Computed values

the study of a defect in HSE06 (with r²SCAN's lattice and size correction) gives an interstitial Ag atom (Agᵢ) in scheelite-type NbDyO₄ (remark: 4f levels left out) a depth of the defect donor level from the conduction band edge (HSE06 hybrid functional) of 1.27 eV, a defect acceptor ionization energy EA − EV calculated with HSE06 of 4.65 eV and a HSE06 ionization energy of the deepest defect level, measured from the nearer band edge of 1.44 eV.
r²SCANh gives tetragonal ordered BeTe₀.₅S₀.₅ (space group I4̄2d) a calculated bandgap of 3.12 eV.
r²SCAN+rVV10 gives trigonal Bi₂Ge₂Te₅ (0001) (space group P3̄m1) (remark: the crystal distorts in a learned potential) an E_vac − E_CBM (semilocal DFT) of 4.17 eV and a depth of the valence band maximum below the vacuum level in semilocal DFT of 4.53 eV.
r²SCAN+rVV10 gives a neutral Tl monovacancy (VTl) in orthorhombic Pm₄TlTe₃ (space group Cmmm) (Tl-rich conditions) a formation energy E_f of 2.13 eV.
the study of doping limits (r²SCAN, against HSE06's band edges) gives monoclinic ScBiO₄ (space group P2/c) an n-type doping limit below the conduction band minimum of 0.03 eV and a p-type doping limit relative to the valence band maximum of 1.63 eV.
r²SCAN predicts that inverse spinel SnMg₂O₄ (space group Imma) has a density of 4.76 g/cm^3, an E_hull (compound itself excluded from the hull) of 10 meV atom⁻¹ and an atomization energy per atom of 5.08 eV/atom. Experiment gives SnMg2O4 (Fd-3m) a density of 4.74 g/cm³.
the study of a defect in HSE06 (with r²SCAN's lattice and size correction) gives Br replacing O (BrO) in monoclinic Al₃LaO₆ (space group C2/c) a depth of the defect donor level from the conduction band edge (HSE06 hybrid functional) of 0.82 eV, a defect acceptor ionization energy EA − EV calculated with HSE06 of 4.89 eV and a HSE06 ionization energy of the deepest defect level, measured from the nearer band edge of 0.82 eV.
r²SCAN gives monoclinic Al₂CaO₄ (010) (space group P2₁/m) a H₂O adsorption energy with the functional used in this calculation of -1.15 eV.
r²SCAN gives quadruple perovskite Fe₄Cu₃YO₁₂ (310) (space group Im3̄) a specific surface energy of 1.37 J/m^2.
r²SCAN+U gives orthorhombic V₂HfO₆ (space group Pbcn) an average volume per atom of 10.2 Å^3/atom.
r²SCAN+rVV10 gives AgZnGaTe3 (space group C2221) an average volume per atom of 29.4 Å^3/atom.
r²SCAN+rVV10 predicts that LiAgIn2S4 (space group I-4) has an average volume per atom of 23.3 Å^3/atom.
r²SCAN predicts that La2Ni3Ge5 (space group Ibam) has a formation energy from the elements of -0.69 eV/atom.
r²SCAN predicts that Zr3CTe (space group Cmcm) has a magnetic moment per atom of 0.00 μ_B/atom.
r²SCAN predicts that C14 Al₂Zr has a formation energy from the elements of -0.61 eV/atom. Experimentally, it has a formation enthalpy of -147 kJ/mol (298.15 K, value recommended from a review of earlier thermodynamic measurements).
r²SCAN gives the (11-2) surface of TaV2C (space group Cm) a specific surface energy of 2.23 J/m^2.
HSE06 (on a learned potential's structures, which DFT didn't relax again where its forces were small, with any size correction from that potential's own relaxations, and in HSE06's lattice) gives orthorhombic La2CoO4 (space group Cmce) (remark: here with no correction for the supercell's size) an O vacancy migration barrier for 3D diffusion (HSE06) of 1.12 eV.
r²SCAN predicts that tetragonal BiLaSe (space group P4/nmm) has a formation energy from the elements of -1.66 eV/atom.
r²SCAN+rVV10 predicts that trigonal Ge₂Sb₂Se₅ (space group P3̄m1) has a formation energy from the elements of -0.23 eV/atom.
r²SCAN predicts that orthorhombic RuMg₃Y (space group Pnma) has an average volume per atom of 22.1 Å^3/atom.
r²SCAN gives a dilute Os impurity in tetragonal MoZrN (space group P4/nmm) an Os solution enthalpy of -0.36 eV, a solution enthalpy ΔH_sol of Os at the solid solubility limit of -0.29 eV and a change in supercell volume due to one Os atom of -3.0 Å³.
r²SCAN gives tetragonal VNbO₅ (space group P4/nmm) an average volume per atom of 13.4 Å^3/atom.
r²SCAN+rVV10 predicts that Ga2Te5 (space group I4/m) has an elongation of the crystal's equilibrium form of 1.36, an equilibrium morphology flatness of 1, a fractional area of the dominant set of symmetry-equivalent faces on the Wulff polyhedron of 27 %, a Wulff-averaged surface energy of 0.38 J/m^2, an E_f of a 5 nm nanoparticle of -0.192 eV/atom and a sphericity of the Wulff shape of 0.94.
r²SCAN predicts that orthorhombic ZnLa₂O₄ (space group Pnma) has an ε∞ of 3.88, a lowest zone-centre optical mode frequency of 50 cm⁻¹ and a highest Γ-point phonon frequency including LO–TO splitting of 673 cm⁻¹.
HSE06 gives SrPrInO4 (space group P212121) (remark: 4f levels left out) a calculated min. direct gap of 4.26 eV and a calculated electronic band gap Eg with SOC included of 4.26 eV.
r²SCAN+rVV10 predicts that trigonal InBi₂O₆ (011̄1) (space group P321) has a specific surface energy of 0.93 J/m^2.
r²SCAN predicts that monoclinic InPd₈Sb₂ (511̄) (space group C2/m) has a specific surface energy of 1.12 J/m^2.
the study of a defect (r²SCAN, against HSE06's band edges) predicts that Cr replacing Ga (CrGa) in cubic ordered In₀.₇₅Ga₀.₂₅P (space group P4̄3m) has a ΔEf of the defect at midgap under optimal growth conditions for its formation of 1.50 eV.
r²SCAN gives tetragonal SnCd₂S₄ (space group I4̄2m) a r2SCAN-calculated ε_inf of 5.18.
r²SCAN+U+rVV10 gives B-phase VO₂ an average volume per atom of 11.3 Å^3/atom. When it is measured, the volume is 11.42 Å³/atom (diffraction).
r²SCAN+rVV10 predicts that orthorhombic AlNb₅ (space group Cmmm) has a rigidity modulus of 53 GPa and an elastic modulus of 143 GPa.
r²SCAN predicts that orthorhombic Cu₂RbI₃ (111) (space group Pnma) has a specific surface energy of 0.14 J/m^2.